Q: What does PBE+D3(BJ) give for 2H-indium arsenide?
A: The K0 is 54 GPa.
When InAs (zincblende, F-43m) is measured, the bulk modulus is 60 GPa.

Task: estimate the PBE result for IrOTe (space group P3m1, trigonal).
Answer: K0 59 GPa

Q: What does PET-OMat-S (machine-learned potential) give for Ni₂Ru₂SiGe (space group P3m1, trigonal)?
A: The K0 is 215 GPa.

Task: estimate the PBEsol result for baddeleyite-type TiO2 (space group P21/c).
Answer: K0 197 GPa
In experiments on it, the bulk modulus is 290 GPa (powder, high-pressure X-ray diffraction).

Task: estimate the PET-OMat-S (machine-learned potential) result for SnCdSTe (space group P4/mmm, tetragonal).
Answer: K0 48 GPa

Task: estimate the MACE-MPA-0 (machine-learned potential) result for Ir₇GeSi (space group P3m1, trigonal).
Answer: K0 263 GPa

Q: What does MACE-MPA-0 (machine-learned potential) give for Fe3TeO6 (space group R3)?
A: The K0 is 86 GPa.

Task: estimate the PET-OMat-S (machine-learned potential) result for CdHgS₂ (space group P3m1, trigonal).
Answer: K0 51 GPa

Task: estimate the MACE-MPA-0 (machine-learned potential) result for NbGa₂SbO₈ (space group Cm, monoclinic).
Answer: K0 153 GPa

Task: estimate the r²SCAN result for cubic tin telluride.
Answer: K0 44 GPa
In the lab, SnTe (Fm-3m) shows a bulk modulus of 43.5 GPa (cubic, 300 K).

Q: What does PET-MAD-S 1.6 (machine-learned potential) give for Sn₅GePb₄ (space group Imm2, orthorhombic)?
A: The K0 is 39 GPa.

Task: estimate the PET-MAD-S 1.6 (machine-learned potential) result for ScBi₂Ag₃Se₆ (space group P3̄m1, trigonal).
Answer: K0 61 GPa

Q: What does GFN1-xTB (tight binding) give for SnMoW₂S₈ (space group P6̄m2, hexagonal) (remark: doubtful: it relaxed to a cell whose proportions differ from the given one's by over 8%)?
A: The K0 is 68 GPa.

Task: estimate the PET-OMat-S (machine-learned potential) result for Ga₃PBiSb (space group Imm2, orthorhombic).
Answer: K0 47 GPa

Task: estimate the PBEsol result for L12 Ni₃Ti (space group Pm3̄m, cubic).
Answer: K0 214 GPa

Task: estimate the r²SCAN result for scandium fluoride (space group Pm3̄m, cubic).
Answer: K0 94 GPa
Experimentally, it has a bulk modulus of 61 GPa (290 K, neutron powder diffraction).

Task: estimate the MACE-MPA-0 (machine-learned potential) result for Ru₃CoSi₈ (space group Pmmm, orthorhombic) (remark: doubtful: it relaxed to a cell whose proportions differ from the given one's by over 8%).
Answer: K0 175 GPa

Q: What does PBEsol give for Ga₆P₂AsSb₃ (space group Pmm2, orthorhombic) (on the lattice of In6P2AsSb3)?
A: The K0 is 19 GPa.

Q: What does MACE-MPA-0 (machine-learned potential) give for SnZrBa₂Se₆ (space group P4/mmm, tetragonal)?
A: The K0 is 40 GPa.

Q: What does r²SCAN give for TaNbP2 (space group Imm2)?
A: The K0 is 204 GPa.

Task: estimate the SevenNet-0 (machine-learned potential) result for Pd4GeSi3 (space group R3).
Answer: K0 111 GPa

Q: What does PET-OMAD-S (machine-learned potential) give for WMoSrBaO₈ (space group I4̄, tetragonal)?
A: The K0 is 64 GPa.

Q: What does PET-OMat-S (machine-learned potential) give for SnSi6C7 (space group I-4m2)?
A: The K0 is 192 GPa.

Task: estimate the PET-OMAD-S (machine-learned potential) result for Li2ScTaS4 (space group P2/m).
Answer: K0 66 GPa